DFT results

Task: estimate the DFT-PBEsol result for Hf2ZrNi4Si4 (space group C2/m).
Answer: near-Fermi-level density of states (DOS, window half-width ≈ 0.4 eV) 0.377 states/eV per atom

Task: estimate the DFT-PBEsol result for FeCu4S4 (space group I-42m).
Answer: near-Fermi-level density of states (DOS, window half-width ≈ 0.4 eV) 0.404 states/eV per atom, DOS spin polarization near EF 39.97 % and highest spin moment of any atom 2.899 μB

Q: What does r2SCAN+D3(BJ)-ATM give for Mo incorporated on the Bi sublattice (Mo_Bi) (6-fold site) in β-BiNbO4 (1 out of 4) (remark: doubtful)?
A: The calculated largest eigenvalue gap in the neighborhood of the Fermi level is 1.392 eV.
Measurements on undoped BiNbO4 (P-1) find a band gap of 3.36 eV (powder, diffuse reflectance).

Q: What does DFT (LDA) give for hexagonal Mn3Ge (space group P6_3/mmc)?
A: The total magnetic moment per atom is 1.59 μB/atom.
In experiments on Mn3Ge (D0_22, I4/mmm), the saturation moment per atom is 0.23 μB (298 K, composition Mn3.4Ge).

Q: What does MVS give for Cl incorporated on the O sublattice (Cl_O) (4-fold site) in Na2SiTeO6 (space group R3) (1 out of 24)?
A: The net spin magnetic moment per cell is 1.004 μB and the highest spin moment of any atom is 0.264 μB.

Q: What does DFT (LDA) give for the (010) PdNiSn4 surface (space group P2_1/c) (10.4 Å slab)?
A: The near-Fermi-level density of states (DOS, window half-width ≈ 0.2 eV) is 0.392 states/eV per atom.

Task: estimate the DD-PBE0 result for the neutral N vacancy (V_N) (next to 1 Al, 2 Ga and 1 In) in InGa3Al2N6 (space group P2) (24-site supercell) (remark: doubtful).
Answer: net spin magnetic moment per cell 0.500 μB and highest spin moment of any atom 0.111 μB

Task: estimate the rev-vdW-DF2 result for WMo2Cr (space group P4/mmm).
Answer: near-Fermi-level density of states (DOS, window half-width ≈ 0.4 eV) 0.750 states/eV per atom